Computed values

ErPdSi (space group Pnma, #62) / GGA-PBE / density: 9.01 g/cm³ / energy above competing phases: 18 meV/atom / states at Fermi level: 0.48 per eV per atom
K3Fe4Cl12 (space group P1, #1) / r2SCAN+U+rVV10 / formation energy: -1.49 eV/atom
CsMgAsO4 (space group P21/c, #14) / G0W0 with the Bethe-Salpeter equation (from r2SCAN) / calculated optical gap by G0W0 and the Bethe-Salpeter equation: 6.14 eV / energy of the lowest direct exciton by G0W0 and the Bethe-Salpeter equation: 6.21 eV / calculated binding energy of the exciton that the optical gap counts: 1.16 eV
WIr2 (space group Cmcm, #63) / r²SCAN / magnetic moment: 0.00 μB/atom
VWPt2 (space group I-4m2, #119), nonmagnetic calculation / r²SCAN / volume: 14.7 Å³/atom
Ac3AgSnS7 (space group P63, #173) / HSE / calculated band gap: 1.86 eV
NiSc2TiO6 (space group R3, #146) / GGA-PBE / formation energy: -2.78 eV/atom
Eu(OH)Cl (space group P3m1) / GGA-PBE / density: 4.48 g/cm³ / energy above competing phases: 30 meV/atom / cohesive energy: 4.24 eV/atom
RaMg2As2 (space group P-3m1, #164) / r²SCAN / volume: 28.2 Å³/atom
NiPtS2 (space group Pmmm, #47) / r2SCAN+rVV10 / formation energy: -0.48 eV/atom
GdWMoB6 (space group Pmma, #51) / r²SCAN / magnetic moment: 0.75 μB/atom
CsKAu2S4 (space group P4/mnc, #128) / HSE / calculated band gap: 2.07 eV
MoPoCl2 (space group C2/m, #12) / r2SCAN+U+rVV10 / density: 5.73 g/cm³ / energy above competing phases: 35 meV/atom
EuIrPt (space group Imma, #74) / r²SCAN / largest atomic moment: 6.74 μB / magnetisation: 1.37 T / size of the spin polarisation at Fermi level: 67 % / lead of parallel spins over the best other order: 41 meV per magnetic atom
BiAlO3 (space group R3m, #160) / HSE06+D3 / formation energy: -2.19 eV/atom
NaTaF6 (space group Fm-3m, #225) / GGA-PBE / bulk modulus: 21 GPa [measured: bulk modulus = 14.47 GPa (high-pressure powder diffraction)]
SrCd2I6 (space group R-3m, #166) / HSE06+D3 / formation energy: -1.06 eV/atom
CrTa2O6 (space group P21/c, #14) / r2SCAN+U+rVV10 / largest atomic moment: 3.03 μB / magnetisation: 0.00 T / lead of parallel spins over the best other order: -3 meV per magnetic atom
Rh3AgZn4 (space group P4/mmm, #123) / r²SCAN / density: 10.25 g/cm³ / cohesive energy: 3.53 eV/atom / states at Fermi level: 0.244 per eV per atom
BaPtAs2 (space group Cmcm, #63) / r2SCAN+rVV10 / bulk modulus: 62 GPa
VO (space group R-3m, #166) / PBE+U / calculated least direct gap: 1.96 eV
CrB-type HfAl / r²SCAN / volume: 18.8 Å³/atom
BaGdThAs3 (space group P3m1, #156) / r2SCAN+rVV10 / volume: 29.5 Å³/atom
NaNi2AlO6 (space group Cm, #8), nonmagnetic calculation / r2SCAN+rVV10 / bulk modulus: 90 GPa